Calculated properties

Formula & Space group & Case & Theory & Average volume per atom [Å^3/atom] & lab value \\
\hline
trigonal S4Te2Zr3 & P3m1 & at p = 6 GPa & r²SCAN+D3(BJ) & 22.3 & - \\
triclinic CrK2O9Si3 & P1 & - & PBE+U & 14.6 & - \\
monoclinic ordered NbSe0.5S0.5 & Cm & - & r2SCAN & 16.8 & - \\
cubic CrGa & Fd-3m & - & SevenNet-0 (machine-learned potential) & 13.6 & CrGa (R-3m): volume 13.78 Å³/atom (diffraction) \\
tetragonal CaCoGeRuSi & P4mm & - & MACE-MPA-0 (machine-learned potential) & 16.9 & - \\
tetragonal GeSb3Zr2 & P-4m2 & - & PBEsol & 22.0 & - \\
monoclinic C6H7NO3 & P21/m & at p = 6 GPa & rVV10 & 7.4 & C6H7NO3 (P21/m) at ambient pressure: volume 9.54 Å³/atom (200 K, diffraction) \\
rock-salt TiC & Fm-3m & -1% uniaxial strain along [110] & r2SCAN & 10.1 & unstrained TiC (Fm-3m): volume 10.13 Å³/atom (diffraction) \\